We ran DD-RSH-CAM on As2S2Se in R3m (under biaxial strain of +1% in the (0001) plane, other dimensions fixed) and found that its computed direct band gap is 1.085 eV. When Cd2HgZnS4 in Pm (biaxial ε∥ = -1.5%, (001) plane) is calculated with HSE06@PBE, the computed direct band gap is 1.724 eV. When GaSbO4 in C2/m (+2.25% [010]/[001] shear strain) is calculated with HSE06 hybrid DFT, the computed direct band gap is 3.324 eV. We ran ωB97X on ZrSnPtS6 in P3m1 (biaxial ε∥ = -0.5%, (0001) plane) and found that its computed direct band gap is 6.590 eV. We ran evGW0@r2SCAN on Xe in Im-3m and found that its computed direct band gap is 10.22 eV. As measured, Xe (Fm-3m) has a band gap of 9.3 eV (exciton series limit in absorption and reflection). When C9Fe3O9Te2 in P-1 (at 0.5 GPa) is calculated with HSE06 hybrid DFT, the computed direct band gap is 2.687 eV. We ran HSE06 hybrid DFT on LiAg2TaSe4 in I-4 (-4.5% uniaxial strain along [100]) and found that its computed direct band gap is 2.468 eV, its energy difference ΔE with respect to the unstrained lattice is 4.230 meV per atom and its stress along the uniaxial loading direction (positive for tension) is -1.063 GPa. When Rb2Cd2PBi in P4mm is calculated with HSE06 hybrid DFT, the computed direct band gap is 0.482 eV. We ran optB88-vdW on C6H10Cl4N4Pt in P-1 (pressure: 1.5 GPa) and found that its computed direct band gap is 2.357 eV. When 2H-YCuO2 (biaxial ε∥ = +2.4%, (10-10) plane) is calculated with DFT-LDA, the computed direct band gap is 2.477 eV. We ran r2SCAN meta-GGA on Mg2Cd2HgTe5 in Cm (under biaxial strain of +2% in the (001) plane, other dimensions fixed) and found that its computed direct band gap is 1.262 eV. When TiPt2Se5Te in Cm is calculated with HSE06 hybrid DFT, the computed direct band gap is 0.727 eV.